Computed values

With r²SCAN, we obtain for WMoGe2Si2 in Amm2 a mean atomic volume of 14.2 A^3/atom.
When ZrAs2 (Pnma) is measured, the volume is 18.87 Å³/atom (diffraction). Calculations on ZrAs2 (zirconium diarsenide) in Pnma with GGA-PBEsol yield a mean atomic volume of 18.7 A^3/atom.